Calculated properties

[r²SCAN] hexagonal molybdenum phosphide, under biaxial strain of +2% in the (11-20) plane (remark: without LO-TO splitting): ω_max(Γ) = 393 cm-1 [experimental value: unstrained MoP (P-6m2): highest zone-centre phonon = 409 cm⁻¹ (single crystal, Raman at room temperature)]
[PBEsol+SOC] ReMoSSe3 (No. 156): density of states within about 0.2 eV of the Fermi energy = 0.568 states/eV per atom
[r²SCAN] LaNiZn4 (No. 187): room-temperature resistivity = 35.0 micro-ohm cm
[GGA-PBEsol] RbNaSn2Cl6 (R3), on the lattice of KNaSn2Cl6: calculated smallest direct gap = 2.305 eV